Calculated properties

monoclinic Ti7GeO16 (Pc, No. 7)
functional: r²SCAN
volume per atom: 10.1 Å³/atom

tetragonal Zr4PtAl(310) surface (I422, No. 97)
functional: r²SCAN
E_surf: 1.83 J m-2

Ag4Zn7In4SnTe16 (I-4)
functional: HSE06
mass density: 5.61 g/cm3
decomposition energy ΔE_d (compound minus competing phases): 43 meV per atom

trigonal Co2AlGe2(11-20) surface (P-3m1, No. 164), NSP calculation
functional: r²SCAN
electron work function: 4.80 eV

monoclinic MgInF5(010) surface (C2/c, No. 15)
functional: r²SCAN
ionization potential: 9.12 eV

monoclinic La3Mg7Ga4(112) surface (C2/m, No. 12)
functional: RPBE
DFT (RPBE) adsorption energy for Cl*: -2.381 eV

tetragonal Hf2NbGe2(201) surface (P4/mbm, No. 127)
functional: r²SCAN+rVV10
E_surf: 2.29 J m-2

tetragonal Ta2NbB2(211) surface (P4/mbm, No. 127)
functional: r²SCAN
E_surf: 3.28 J m-2

monoclinic Y2Pt9Ge3 (C2/c, No. 15)
functional: r²SCAN
calculated E_g: 0.00 eV

Na3SnSb3 (Cm)
functional: r²SCAN+rVV10
enthalpy of formation: -0.37 eV atom⁻¹

InGaAlSb3 (Imm2)
functional: r²SCAN+rVV10
volume per atom: 30.7 Å³/atom

cubic cobalt(II) aluminate (Fd-3m, No. 227)
functional: r²SCAN
mass density: 4.44 g/cm3
decomposition energy ΔE_d (compound minus competing phases): -15 meV per atom
cohesion energy: 6.04 eV atom⁻¹
experiment: density = 4.5 g/cm³ (spinel, X-ray density)

Li3Au (Fm-3m)
functional: r²SCAN+rVV10
volume per atom: 15.1 Å³/atom
experiment: volume = 15.64 Å³/atom (diffraction)

triclinic ordered Ga1.75Al0.25O3 (P-1, No. 2), fluorine interstitial defect
functional: the study of a defect (r²SCAN, against HSE06's band edges)
defect formation energy (DFE) with E_F at the center of the band gap, under defect-favoring growth conditions: 3.05 eV
ΔE_f of the interstitial (E_F at mid-gap, μ of the pure element): 0.09 eV

cubic Ti6ZnGa (Pm-3, No. 200)
functional: r²SCAN
shear modulus G: 75 GPa
Young's modulus of elasticity: 185 GPa

hexagonal CaZn5 (P6/mmm, No. 191)
functional: RPBE
remark: −1.56 eV and −1.86 eV on other faces
DFT (RPBE) adsorption energy for Cl*: -2.34 eV